Compound; Space group; System; Functional; Remark; Result; experimental value
hexagonal SbTe₂V₂; P6₃/mmc, hexagonal; on the lattice of Ni2SbTe2; rev-vdW-DF2; -; calculated E_gap 0.0 eV; -
cubic BiSn; Fm3̄m, cubic; +2% uniaxial strain along [110]; RPBE; -; "strain energy per atom 0.792 meV/atom; tension-positive uniaxial stress 0.420 GPa"; -
orthorhombic Al₆Ru₃Ti; Amm2, orthorhombic; -; PET-MAD-S 1.6 (machine-learned potential); -; ΔHf -0.6 eV/atom; -
brookite titanium dioxide; Pbca, orthorhombic; -0.5% uniaxial strain along [010]; GFN1-xTB (tight binding); -; V/N 10 Å3/atom; unstrained TiO2 (Pbca): volume = 10.72 Å³/atom (diffraction)
orthorhombic barium titanate; -; -; GW (G₀W₀@PBE); -; calculated Eg^dir 4.500 eV; BaTiO3 (tetragonal, P4mm): smallest direct gap = 3.13 eV (single crystal, 298 K, from k^2 extrapolation, optical absorption edge)
hexagonal AlC₂CdHf₄; P6̄m2, hexagonal; -; PBE; -; "crystal density 10.55 g/cc; mean NN distance 2.475 Å; lattice parameter a 3.285 Å; c-axis lattice parameter 14.77 Å; Hf-site bond length averaged over the 3 nearest neighbours 2.270 Å"; -
BiGeSbSe₄; -; two-dimensional (2D) nanosheet; SevenNet-0 (machine-learned potential); without LO-TO splitting; maximum zone-center phonon frequency (no LO-TO splitting) 191 cm⁻¹; -
trigonal AsIn₄PSb₂; P3m1, trigonal; -; PBE; -; ΔHf -0.1 eV/atom; -
Ti2N2O; Cmc21; -; PBEsol; -; me* 0.91 m_e; -
hexagonal FeSe (iron selenide); P6₃mc, hexagonal; -; PBE; not the ground state; "density of states N(E) averaged over approximately EF ± 0.2 eV 1.910 states/eV per atom; spin polarization around the Fermi energy -71.83 %; G_VRH 10.74 GPa; Young's modulus E in the Hill approximation 29.59 GPa; maximum site-projected spin moment 3.174 Bohr magnetons; ΔE (vs. P63/mmc phase) 145.9 meV/atom"; -
monoclinic Ge₃Si₄Sn; Pm, monoclinic; +1% biaxial strain in the (001) plane; GFN1-xTB (tight binding); -; calculated E_gap 0.0 eV; -
monoclinic AlInN₁₀Sc₈; P2/m, monoclinic; +4.5% biaxial strain in the (001) plane, other dimensions held; LDA; -; mean in-plane stress (negative in compression) 21.04 GPa; -
monoclinic CoLiO₈Re₂; C2/c, monoclinic; -; PBE+U; -; V/N 12 Å3/atom; -
L12 Au₃Ni; Pm3̄m, cubic; -; WC; -; lowest zone-center optical phonon frequency (negative if imaginary) 101.6 cm⁻¹; -
cubic BiCuO₆Sr₂; Fm3̄m, cubic; -; PBEsol; -; ΔHf -1.7 eV/atom; -
rhombohedral CuO₂Sc; -; at 3 GPa; CHGNet 0.3.0 (machine-learned potential); -; V/N 13 Å3/atom; CuO2Sc (R-3m) at ambient pressure: volume = 12.75 Å³/atom (diffraction)
Ge2HfN4; Pm; +4.5% biaxial strain in the (010) plane; r²SCAN; -; calculated Eg^dir 1.382 eV; -
NaInCl4; P3m1; -; PBE+D3(BJ); -; lowest zone-center optical phonon frequency (negative if imaginary) 49.02 cm⁻¹; -
C54-titanium disilicide; -; +1.5% biaxial strain in the (001) plane; PBE; -; "lattice parameter a 4.874 Å; unit-cell parameter b 8.386 Å; c-axis lattice parameter 8.526 Å; crystal density 3.966 g/cc; mean NN distance 2.546 Å; shortest center-to-vertex distance in the Ti coordination polyhedron 2.560 Å"; "TiSi2 (Fddd): a = 4.8, b = 8.27, c = 8.55 Å (quoted from Rosenkranz and Frommeyer, on the paper's own axes); unstrained TiSi2 (Fddd): density = 4.1 g/cm³"
Al₂SSe; -; two-dimensional (2D) nanosheet; revPBE; -; lowest zone-center optical phonon frequency (negative if imaginary) 72.32 cm⁻¹; -
rhombohedral As₅Ga₄In; R3m, rhombohedral; -; PET-OMAD-S (machine-learned potential); -; V/N 24 Å3/atom; -
tetragonal AgTi₂; I4/mmm, tetragonal; -; PBE; doubtful: the average over energy may be far from the value at the Fermi level itself, and can even change the other way; density of states N(E) averaged over approximately EF ± 0.2 eV 0.776 states/eV per atom; -
trigonal MgO₂Zn; P3m1, trigonal; -; r²SCAN; -; harmonic mean of the directional hole effective masses 1.280 m_e; -
trigonal GaIn₃Se₄; P3m1, trigonal; -1% uniaxial strain along [11-20]; LDA; doubtful: the gap is so narrow that the bands may be inverted; harmonic mean of the directional hole effective masses 0.081 m_e; -